crystal & symmetry & system & functional & remark & result & experiment \\
\hline
ordered In$_{0.75}$Ga$_{0.25}$P & #1 & - & DFT-r2SCAN & - & theoretical width of the largest electronic gap close to E$_F$ 1.095 eV; theoretical E$_{gap}$ (HOMO-LUMO) 1.095 eV & In0.75Ga0.25P (P63mc): band gap 1.6 eV (nanostructure, 10 K, photoluminescence assigned to band-to-band emission) \\
WMoS3Se & - & Sc substituting for Mo in a sheet, 25% Sc & DFT-HSE06 & doubtful: the moment doesn't fit the electron count, so bands are partly filled on this k-mesh & theoretical width of the largest electronic gap close to E$_F$ 0.814 eV; theoretical E$_{gap}$ (HOMO-LUMO) 0.000 eV; total spin moment per cell 0.504 μ_B; highest spin magnetic moment among all atomic sites 0.210 μ_B & - \\
MgZnGeO$_4$ & #12 & - & HSE06@PBE & - & theoretical width of the largest electronic gap close to E$_F$ 3.987 eV; theoretical E$_{gap}$ (HOMO-LUMO) 3.987 eV & - \\
ordered Ga$_{0.6}$Al$_{0.4}$P$_{0.6}$As$_{0.4}$ & #8 & $\mathrm{Sn_{Al}}$ (next to 1 As and 3 P), 1 of 6 replaced & DFT (LDA) & - & theoretical width of the largest electronic gap close to E$_F$ 1.217 eV; theoretical E$_{gap}$ (HOMO-LUMO) 0.000 eV & - \\
zinc silicon nitride & #160 & $\mathrm{Al_{Si}}$, 1 of 7 replaced & PBEsol+U & - & theoretical width of the largest electronic gap close to E$_F$ 1.189 eV; theoretical E$_{gap}$ (HOMO-LUMO) 0.000 eV & - \\
In$_2$GeSiO$_7$ & #8 & - & HSE03 & - & theoretical width of the largest electronic gap close to E$_F$ 3.690 eV; theoretical E$_{gap}$ (HOMO-LUMO) 3.690 eV & - \\
ordered Mg$_{0.5}$Zn$_{0.5}$S$_{0.75}$Se$_{0.25}$ & #156 & $\mathrm{Sb_{S}}$ (next to 1 Mg and 3 Zn), +1.6% biaxial strain in the (0001) plane (indexed on the ordered cell), 8.33% Sb doping & HSE03 & - & theoretical width of the largest electronic gap close to E$_F$ 2.012 eV; theoretical E$_{gap}$ (HOMO-LUMO) 0.000 eV & - \\
NaBiSn$_2$O$_6$ & #146 & neutral $\mathrm{H_{i}}$, 30-atom supercell & DFT-r2SCAN & - & theoretical width of the largest electronic gap close to E$_F$ 2.375 eV; theoretical E$_{gap}$ (HOMO-LUMO) 0.000 eV & - \\
low cristobalite (silicon dioxide) & - & neutral $\mathrm{v_{O}}$, 24-atom supercell & HSE06@PBE & - & theoretical width of the largest electronic gap close to E$_F$ 7.018 eV; theoretical E$_{gap}$ (HOMO-LUMO) 7.018 eV & undoped SiO2 (amorphous, fused silica): band gap 9.0 eV (298 K) \\
Na2PtO3 & Fddd & Al substituting for Pt, 1 in 4 & PBEsol0 & - & theoretical width of the largest electronic gap close to E$_F$ 2.442 eV; theoretical E$_{gap}$ (HOMO-LUMO) 0.621 eV; highest spin magnetic moment among all atomic sites 0.266 μ_B & - \\
Al$_3$BN$_4$ & #36 & $\mathrm{Fe_{Al}}$ (site 2 of 2), 1 of 18 replaced & DFT (LDA) & doubtful & theoretical width of the largest electronic gap close to E$_F$ 1.188 eV & - \\
potassium wolframate & #2 & - & revTPSS & - & theoretical width of the largest electronic gap close to E$_F$ 4.880 eV; theoretical E$_{gap}$ (HOMO-LUMO) 4.880 eV & - \\
ilmenite-type magnesium metasilicate & - & - & PBEsol+D3(BJ) & - & theoretical width of the largest electronic gap close to E$_F$ 6.440 eV; theoretical E$_{gap}$ (HOMO-LUMO) 6.440 eV & MgSiO3 (enstatite, Pbca): band gap 8.8 eV (300 K, normal-incidence specular reflectance) \\
ordered W$_{0.25}$Mo$_{0.75}$SSe & #8 & - & HSEsol & - & theoretical width of the largest electronic gap close to E$_F$ 1.234 eV; theoretical E$_{gap}$ (HOMO-LUMO) 1.234 eV & - \\
Ca3SiO & Imma & In substituting for Ca (10-fold site), 8.33% In & SCAN & - & theoretical width of the largest electronic gap close to E$_F$ 0.208 eV; theoretical E$_{gap}$ (HOMO-LUMO) 0.000 eV & undoped Ca3SiO (Imma): band gap 0.87 eV (powder, diffuse reflectance) \\
ordered W$_{0.5}$Mo$_{0.5}$S$_{0.5}$Te$_{1.5}$ & #156 & - & rev-vdW-DF2 & - & theoretical width of the largest electronic gap close to E$_F$ 0.439 eV; theoretical E$_{gap}$ (HOMO-LUMO) 0.439 eV & - \\